First-principles data

trigonal NiFeMn(11-20) (P3m1, no. 156) (4.9 Å film) was studied in PBEsol (remark: doubtful), where its work function Φ equals 4.56 eV.

monoclinic Sb4As2PNF2 (Cm, no. 8) was studied in r2SCAN (remark: doubtful: it includes the strain energy of another functional's geometry), where its ΔH_mix relative to Sb2AsPF (C2/m) and Sb2AsNF (C2/m) equals 30.79 meV atom⁻¹.

As measured, the (10-10) surface of ZnO (P63mc) has an ionisation energy of 7.82 eV ((10-10) face). The (10-10) surface of wurtzite ZnO (P63mc) (5.6 Å film) was studied in PBE, where its E_vac − E_VBM equals 5.85 eV.

Within PBEsol, a thin (100)-oriented layer of CdAgLi2 (about 11 Å thick ({110} on the underlying cubic axes), with Cu for the outermost Ag) is found to have a mean nearest-neighbor separation of 2.678 Å, an out-of-plane distance between the outermost atoms of 9.092 Å and a substituent–host NN distance in the slab of 2.581 Å.